DFT results

compound & symmetry & method & formation energy from the elements [eV atom⁻¹] & lab value \\
\hline
SrCaTc$_{2}$O$_{6}$ & Pmc2$_{1}$ & r²SCAN & -2.42 & - \\
Sr$_{2}$AuP & R$\bar{3}$m & r²SCAN & -1.04 & - \\
Nb5SiB2 & I4/mcm & r²SCAN & -0.73 & - \\
RbPd$_{2}$O$_{4}$ & P2/m & r²SCAN & -0.80 & - \\
Na2LiNiSbO5 & P-1 & r²SCAN+U & -1.83 & - \\
chalcopyrite TlCuSe$_{2}$ & - & r²SCAN+rVV10 & -0.28 & formation enthalpy -97.22 kJ/mol (298 K, EMF with liquid electrolyte) \\
Ca$_{2}$VO$_{4}$ & Cmce & r²SCAN+U & -3.04 & - \\
Ti$_{7}$Ru$_{2}$B$_{2}$ & Cmmm & r²SCAN & -0.60 & - \\